Benchmark for TmFe2Ge2 (I4/mmm)

Band gap: calculated: GGA-PBEsol 0.00 eV; GGA-PBE 0.00 eV | experiment: 0 eV (metallic, no gap)